Calculated properties

[r2SCAN] CsF4Mn (P4/n, No. 85): maximum site-projected spin moment = 3.434 μB [expt.: ordered moment = 4 μB (for Mn, 2.2 K, neutron powder diffraction)]
[HSE06] Si11C (P-4m2): N(E) within ~0.4 eV of E_F = 0.020 states/eV per atom
[PBEsol] BiGaPd2Ti2 (I-42d, No. 122), Ti_Pd (q = 0) defect, supercell size: 24 atoms, reference: pure elements: formation energy E_f = 3.35 eV
[r²SCANh] BiS2Sc3Se4 (P21/m, No. 11): calculated electronic band gap = 2.08 eV
[MACE-MPA-0 (machine-learned potential)] CuRh4Zn3 (I4/mmm, No. 139), Rh_Zn (q = 0) defect (site 2 of 2), supercell size: 32 atoms, reference: pure elements: formation energy E_f = 1.38 eV
[HSE12s+SOC] NbRh (P4/mmm), (101) surface, 6.8 Å film: calculated electronic band gap = 0.00 eV [expt.: bulk NbRh (L1_0, P4/mmm): band gap = 0 eV (a metal, no gap)]
[r²SCAN+D3(BJ)-ATM] arsenic pentasulfide (C2/c, No. 15), I_S defect (site 2 of 3), 1 out of 20: total spin moment per cell = 1 μB, maximum site-projected spin moment = 0.169 μB
[PBEsol] Al15Co16W (Fm-3m, No. 225): N(E) within ~0.4 eV of E_F = 0.595 states/eV per atom, degree of spin polarisation around E_F = 16.06 %, maximum site-projected spin moment = 0.231 μB
[optB88-vdW] Al2BaPt (R3m, No. 160), (11-20)-oriented surface, 4.4 Å thick: N(E) within ~0.2 eV of E_F = 0.854 states/eV per atom
[PBEsol] CaO4Sr3 (Pm-3m, No. 221), F_O defect (next to 6 Sr), 1 out of 16 (remark: doubtful: the moment doesn't fit the electron count, so bands are partly filled on this k-mesh): total spin moment per cell = 0.778 μB, maximum site-projected spin moment = 0.025 μB
[HSE06] RuTe2Zr6 (P31m, No. 157), S_Te defect, 1 out of 6: substitution energy E_sub = -0.38 eV
[r2SCAN] IrPtRh2 (R-3m, No. 166), (11-20)-oriented surface, 5.4 Å thick: N(E) within ~0.2 eV of E_F = 1.821 states/eV per atom
[PBEsol] VCo6Ge (P4/mmm): N(E) within ~0.4 eV of E_F = 1.278 states/eV per atom, degree of spin polarisation around E_F = -36.28 %, maximum site-projected spin moment = 1.480 μB
[HSE03] V3S4 (P63/m), B substituting for S (6-fold site), 1 in 16: N(E) within ~0.4 eV of E_F = 0.325 states/eV per atom
[HSE12+SOC] Nb2Se6Ti, Cl_Se defect (next to 1 Nb and 2 Ti) in a sheet, 1 out of 18: N(E) within ~0.4 eV of E_F = 0.197 states/eV per atom
[HSE06] AsAuTe (Cm, No. 8), (010)-oriented surface, 4.0 Å thick: N(E) within ~0.2 eV of E_F = 0.319 states/eV per atom
[SCAN+rVV10] Pb7S2Se2Te3 (C2/m, No. 12), Te_Se (q = 0) defect, supercell size: 42 atoms, reference: pure elements (remark: doubtful: it includes the strain energy of another functional's geometry): formation energy E_f = 0.41 eV
[rMS-RPBEl] RuNi3Si8 (Fmmm), Ga substituting for Si, 1 in 16 (remark: doubtful: it includes the strain energy of another functional's geometry): substitution energy E_sub = 0.16 eV
[r2SCAN] AlSc2Zn (P4/mmm, No. 123): N(E) within ~0.4 eV of E_F = 0.565 states/eV per atom
[HSE06] Cu2FePt (P4mm, No. 99), (110)-oriented surface, 7.6 Å thick (remark: doubtful: it includes the strain energy of another functional's geometry): specific surface energy = 1.70 J/m2
[MVS] CsICl6 (R-3m), Se substituting for Cl, 1 in 24: total spin moment per cell = 1.001 μB, maximum site-projected spin moment = 0.325 μB
[PET-OMat-S (machine-learned potential)] MgScPd4Sn2 (R-3m): elastic constant C44 = 25.85 GPa, Poisson's ratio (Hill) = 0.379, longitudinal sound speed in the polycrystalline material = 4.224 km s⁻¹, transverse elastic wave velocity in the polycrystal = 1.868 km s⁻¹, Debye temperature (elastic) = 241.4 K
[r2SCAN] Al4Ge2La2Rh (I4/mmm, No. 139), (100)-oriented surface, 8.5 Å thick: average nearest-neighbor distance = 2.685 Å, height difference between the highest and lowest nuclei in the film = 6.684 Å, closest atom–atom distance = 2.400 Å
[SevenNet-l3i5 (machine-learned potential)] Ag3CoCu4 (R3m, No. 160): compression modulus = 131 GPa
[PET-OMat-S (machine-learned potential)] C2TiZr2 (C2/m, No. 12), (010)-oriented surface, 9.3 Å thick: specific surface energy = 1.54 J/m2
[r2SCAN] Ga3Ni4SiY2 (P-4m2, No. 115), Ga_Ni (q = 0) defect (site 1 of 3), supercell size: 30 atoms, reference: pure elements: formation energy E_f = -0.13 eV
[PET-OMAD-S (machine-learned potential)] LaZr8 (I4/mmm, No. 139), (001)-oriented surface, 9.0 Å thick: specific surface energy = 1.23 J/m2
[SCAN+rVV10] CdI2, neutral I vacancy in a sheet, 36-atom cell (remark: doubtful): WF = 3.76 eV
[PBEsol] CGaTi3 (Cmmm, No. 65), Ti_Ga (q = 0) defect, 30-atom simulation cell: N(E) within ~0.4 eV of E_F = 0.714 states/eV per atom
[LDA+U] O3TiW (C2/m, No. 12), (100)-oriented surface, 10.4 Å thick: WF = 4.53 eV
[vdW-DF-C09] Mg5Rh6V (Cmmm, No. 65) (remark: doubtful: it includes the strain energy of another functional's geometry): heat of formation = -0.46 eV/atom
[HSE06] MoRuNi (P21/m), (010) surface, 4.2 Å film: WF = 4.70 eV